Nb2TeSe in P3m1 | r²SCAN+rVV10 | calculated VBM–CBM gap 0.00 eV
Hf2Pd in I4/mmm, on the lattice of Ti2Pd | DFT (PBEsol) | calculated VBM–CBM gap 0.00 eV
BaMgTe2O7 in Ama2 | HSE06@PBE | calculated VBM–CBM gap 3.81 eV
ThHg2 in P6_3/mmc, -1.2% biaxial strain in the (10-10) plane | DFT (PBEsol) | calculated VBM–CBM gap 0.00 eV
rocksalt PbSe in Fm-3m | GW (G0W0 from PBE) | calculated VBM–CBM gap 0.37 eV; vs experiment: band gap 0.18 eV (rocksalt, 82 K, optical absorption)
MoTe2, two-dimensional crystal | HSE06 hybrid DFT | calculated VBM–CBM gap 1.74 eV
SiSn in P63mc | GW (G0W0 from PBE) | calculated VBM–CBM gap 0.57 eV
CsMnCl3 in R-3m | HSE06 hybrid DFT (remark: not the ground state) | calculated VBM–CBM gap 4.10 eV
BAlNSb in R3m, at 4 GPa | DFT-LDA | calculated VBM–CBM gap 0.00 eV
YVO3 in Pnma, started as P21/c | r2SCAN meta-GGA | calculated VBM–CBM gap 0.00 eV; vs experiment: band gap 1.6 eV (orthorhombic distorted perovskite, single crystal, spectroscopic ellipsometry)
WMoS3Se in P3m1 | GW (G0W0 from LDA) (remark: doubtful) | calculated VBM–CBM gap 1.22 eV
La2SSe2 in P-6m2, +1.2% biaxial strain in the (10-10) plane | WC | calculated VBM–CBM gap 1.21 eV
ReMoO6 in P2_1/m | DFT (PBE) | calculated VBM–CBM gap 0.00 eV
MoSTe in P3m1 | LAK | calculated VBM–CBM gap 0.00 eV
CeCo3Ag2 in P6/mmm | DFT (PBE) (remark: doubtful) | calculated VBM–CBM gap 0.00 eV
NaLaHf2O6 in P4/mmm | r2SCAN meta-GGA | calculated VBM–CBM gap 4.18 eV